compound & symmetry & system & expt. & functional & remark & volume [Å³/atom] \\
\hline
CuNCO & #63 & - & - & r²SCAN+D3(BJ) & doubtful: two programs disagree under rVV10 & 12.6 \\
GeSi$_{8}$C & #160 & P = 8 GPa & - & PBEsol & - & 17.0 \\
Sr$_{3}$Ca$_{3}$CoCu$_{2}$Al$_{3}$ & #8 & P = 2 GPa & - & PET-OMat-S (machine-learned potential) & - & 28.5 \\
Ta$_{3}$Tl & #123 & P = 4.5 GPa & - & PBEsol & - & 18.1 \\
In$_{3}$AlAs$_{4}$ & #6 & - & - & r²SCAN & - & 27.0 \\
Ca$_{2}$La$_{4}$Sn$_{2}$CN & #139 & - & - & HSE06 & - & 26.5 \\
LaScZn$_{2}$ & #123 & - & - & HSE06 & - & 22.7 \\
La$_{4}$Pd$_{2}$Zn$_{3}$Ag$_{3}$ & #42 & - & - & r²SCAN & - & 23.5 \\
In$_{3}$As$_{2}$N & #36 & - & - & MACE-MPA-0 (machine-learned potential) & - & 23.9 \\
AlB2N3 & Imm2 & at 4 GPa & - & PBEsol & - & 7.2 \\
AlBiO$_{4}$ & #65 & - & - & PBEsol+D3 & - & 11.2 \\
w-BN & P63mc & -3% uniaxial strain along [11-20] & unstrained BN (F-43m): volume = 5.91 Å³/atom (diffraction) & PET-OMat-S (machine-learned potential) & - & 5.8 \\
MgGeSb2 & I-42d & - & - & LDA & - & 30.8 \\
Be$_{3}$Zn$_{3}$Se$_{5}$Te & #156 & - & - & B3PW91 & - & 21.1 \\
RbAgNa$_{2}$SeS & #44 & - & - & PBEsol & - & 25.4 \\
MgAg$_{2}$In & #225 & - & - & HISS & - & 18.9 \\